TmNi2B2 in C2/c (spin-restricted) was studied in DFT-PBE, where its bulk modulus equals 167 GPa.
magnesium tellurite in P6322 was studied in r2SCAN+rVV10, where its volume equals 14.6 Å³ per atom.
Within DFT-r2SCAN, Li4MgReO6 in C2 is found to have a volume of 8.9 Å³ per atom.
Na4SrSI4 in P42/m was studied in DFT-r2SCAN, where its net moment equals 0.00 μB per atom.
Within DFT-PBE, rubidium stannate in Cmc21 is found to have an energy of formation of -1.56 eV per atom.
MgInAlTe4 in I-4 was studied in HSEsol, where its calculated least direct gap equals 2.39 eV and its density equals 4.80 g/cm³.
CoFeF4 in I41md was studied in r2SCAN+U, where its largest atomic moment equals 3.45 μB, its magnetisation equals 0.00 T and its lead of parallel spins over the best other order equals -17 meV per magnetic atom.
NaTmF4 in Pmn21 was studied in DFT-r2SCAN, where its energy of formation equals -4.04 eV per atom.
SrHfTa2O8 in P2/c was studied in DFT-HSE06, where its volume equals 13.1 Å³ per atom.
Within DFT-r2SCAN, NBBF in C2 is found to have a density of 2.51 g/cm³ and a cohesive energy of 5.77 eV/atom.
Within an optimally tuned hybrid (PBE-based, with a spin-orbit correction), Nowotny–Juza LiCdP is found to have a calculated excess of the least direct gap over the band gap, by the optimally tuned hybrid of 0.00 eV.
Within DFT-r2SCAN, Rb2ZrF6 in Fm-3m is found to have a density of 3.65 g/cm³ and a cohesive energy of 5.01 eV/atom.
manganese dihydride in P42/mnm was studied in a test of r2SCAN's magnetic order (no splitting calculated), where its mean altermagnetic splitting in HSE06 equals 0.000 eV.
Zr4Ni3Rh in Amm2 was studied in DFT-r2SCAN, where its density equals 7.88 g/cm³, its energy above competing phases equals 9 meV/atom, its cohesive energy equals 5.82 eV/atom and its states at Fermi level equals 0.69 per eV per atom.
TaCo3B2 in P6/mmm was studied in DFT-r2SCAN, where its bulk modulus equals 305 GPa.
Within r2SCAN+D4, AlICl6 in C2/m is found to have a volume of 31.0 Å³ per atom. When AlICl6 (P21) is measured, the volume is 28.75 Å³/atom (diffraction).